First-principles data

trigonal Rb2BaPb2UO9 (#164) by DFT-HSE06 → total magnetic moment per atom 0.00 μB/atom
triclinic OsW2Te4 (#1) by r2SCAN+rVV10 → density 9.98 g/cc, E_compound − E_competing phases 37 meV/atom, cohesive energy of the solid 5.15 eV atom⁻¹
orthorhombic Pt7I2Br12 (#64) by DFT-r2SCAN → density 6.34 g/cc, E_compound − E_competing phases 41 meV/atom, cohesive energy of the solid 3.05 eV atom⁻¹
orthorhombic Pb3Bi2Te6 (#63) by DFT-r2SCAN → optical permittivity ε_opt 24.47
orthorhombic InSCl (#61) by HSE06+D3 (remark: relaxed again to a c axis 23% shorter than its try's, with a line 91% as strong at 313 cm⁻¹) → ν (strongest IR line, HSE06) 295 cm⁻¹
triclinic ordered K0.5Na0.5SbSeS (#1), (001) surface by r2SCAN+rVV10 → specific surface energy 0.25 J/m²
Bi2O3 (R-3c) by r2SCANh → calculated lowest direct bandgap 3.78 eV, density 9.62 g/cc [observed: Bi2O3 (α (bismite), P21/c): density 9.371 g/cm³ (298 K, X-ray density); Bi2O3 (β, tetragonal, P-421c): band gap 2.58 eV]
TlAl3As4 (I-42m) by DFT-HSE06 → calculated lowest direct bandgap 1.64 eV
CuVO2 (R-3m), temperature: 300, grain: 50 by Boltzmann equation in PET-OMat, on a structure that the potential relaxed and DFT didn't → κC/(κP + κC) at 300 K (phonon BTE, ML potential) 1.12 %, 4-phonon scattering normalised by total scattering for heat-transporting modes at 300 K (phonon Boltzmann equation, MLFF) 17.6 %, MFP below which phonons contribute 50% of κ_lat at 300 K (ML potential, BTE) 18.6 nm, lattice contribution to the a-axis thermal conductivity at 300 K (MLFF + BTE) 13.88 W m-1 K-1, lattice thermal conductivity along the b axis at 300 K from the Boltzmann transport equation with a machine-learning potential 13.88 W m-1 K-1, c-axis κ_lat at 300 K from Boltzmann transport with a machine-learned force field 23.52 W m-1 K-1
tetragonal Sr3NiO4 (#139) by DFT-HSE06 → calculated lowest direct bandgap 4.38 eV, calculated SOC-corrected band gap 4.08 eV
orthorhombic CsNd2Br7 (#36) by DFT-r2SCAN (remark: 4f moments left out) → total magnetic moment per atom 0.00 μB/atom
tetragonal Ag2ZnSiTe4 (#82), temperature: 900, bands: hse06, carriers: holes, doping: 19 by AMSET without the carriers' screening of phonons (r2SCAN's bands fitted to HSE06's, with spin-orbit coupling) → AMSET-calculated hole mobility μh at 900 K 31 cm² V⁻¹ s⁻¹, AMSET-calculated p-type mobility at 900 K along the axis with the second-highest mobility 30 cm² V⁻¹ s⁻¹, ratio of POP to total scattering rate for holes in the pristine crystal at T = 900 K 87 %, 1/τ_POP (holes, pure crystal, 900 K) 86.7 per ps, hole mobility at p = 10¹⁹ cm⁻³ and 900 K (AMSET) 25 cm² V⁻¹ s⁻¹, σ (p = 10¹⁹ cm⁻³, 900 K, AMSET) 40 S/cm
monoclinic calcium orthovanadate (#15) by DFT-HSE06 → formation enthalpy -2.92 eV atom⁻¹ [observed: Ca3V2O8 (R3c): formation enthalpy -3782.5 kJ/mol, or -3.0156 eV/atom (298 K)]
hexagonal MgPtSn (#186) by DFT-r2SCAN → mean interband contribution to Im ε between 800 and 2500 nm 19.6, ⟨σ_abs⟩/V over the 700–1350 nm band for a small sphere in H₂O 4.2 μm² per μm³, ⟨σ_abs⟩/V over the 400–700 nm band for a small sphere in H₂O 24.1 μm² per μm³
orthorhombic Cu13Al3 (#38) by DFT-r2SCAN → mean interband contribution to Im ε between 800 and 2500 nm 23.8, ⟨σ_abs⟩/V over the 700–1350 nm band for a small sphere in H₂O 1.1 μm² per μm³, ⟨σ_abs⟩/V over the 400–700 nm band for a small sphere in H₂O 24.5 μm² per μm³
monoclinic V2P2O7 (#14) by r2SCAN+U → average volume per atom 11.1 Å³/atom
SrAuHg4 (P-6) by DFT-r2SCAN → average volume per atom 25.4 Å³/atom
CsNbB2O6 (Pmn21) by DFT-r2SCAN → total magnetic moment per atom 0.00 μB/atom
hexagonal Ni2MnS3 (#194) by DFT-r2SCAN → total magnetic moment per atom 0.00 μB/atom
2H-copper indium oxide (#194), temperature: 300, grain: 50 by Boltzmann equation in PET-MAD, on a structure that the potential relaxed and DFT didn't → average phonon thermal conductivity at 300 K from Boltzmann transport with an ML potential 19.05 W m-1 K-1, largest principal value of the lattice thermal conductivity tensor at 300 K (machine learning interatomic potential, phonon BTE) 26.38 W m-1 K-1, smallest principal value of the MLIP-based BTE lattice thermal conductivity tensor at 300 K 15.39 W m-1 K-1, lattice thermal conductivity anisotropy ratio κ_max/κ_min at 300 K (BTE, machine-learned potential) 1.71, Tr(κL)/3 of the isotope-pure crystal at 300 K from the phonon Boltzmann equation with an ML interatomic potential 19.56 W m-1 K-1, average phonon broadening relative to mode frequency at 300 K from the BTE with a machine-learning force field 1.38 %
monoclinic zirconium dioxide by DFT-HSE06 → calculated lowest direct bandgap 5.28 eV [observed: smallest direct gap 5.3 eV (monoclinic, electron energy loss spectroscopy)]
orthorhombic LiYB4 (#65), (201) surface by DFT-r2SCAN → E_vac − EF 2.62 eV
Tl3PbZrTe4I (C2/c) by DFT-HSE06 → calculated VBM–CBM gap 0.87 eV
Be6Al4Si8C11N4 (P3m1) by r2SCAN+rVV10 → E_compound − E_competing phases 36 meV/atom, cohesive energy of the solid 6.09 eV atom⁻¹
rhombohedral Cs6Rb2AuTl6In5 (#167) by DFT-HSE06 → calculated VBM–CBM gap 0.86 eV
tetragonal MgCdZnAs2 (#142) by DFT-HSE06 → calculated VBM–CBM gap 1.08 eV
monoclinic CuAu3Ga2Al2Te8 (#3) by derived from AMSET without the carriers' screening of phonons (r2SCAN's bands fitted to HSE06's, with spin-orbit coupling), and from the phonons' Boltzmann equation (r2SCAN+rVV10) → figure of merit zT at 600 K and optimal hole doping, with κl scaled from its 300 K value 1.40
orthorhombic Sc4HfN5 (#71), (105) surface by DFT-r2SCAN → specific surface energy 1.47 J/m²
orthorhombic Sr4CrV3O12 (#65) by r2SCAN+U (remark: without LO-TO splitting) → highest-frequency Γ mode without LO–TO splitting 775 cm⁻¹
rhombohedral Ba4AgHgGeSb (#160) by DFT-r2SCAN → shear elastic modulus 19 GPa, Young modulus 47 GPa
orthorhombic MnAl6 by DFT-r2SCAN → bulk modulus B0 91 GPa
chalcopyrite zinc tin arsenide by HSE06+D3 → calculated lowest direct bandgap 0.91 eV, calculated SOC-corrected band gap 0.79 eV, density 5.68 g/cc, E_compound − E_competing phases -68 meV/atom [observed: band gap 0.7 eV, band gap 0.73 eV (chalcopyrite, at Γ), density 5.53 g/cm³ (298 K, pycnometry)]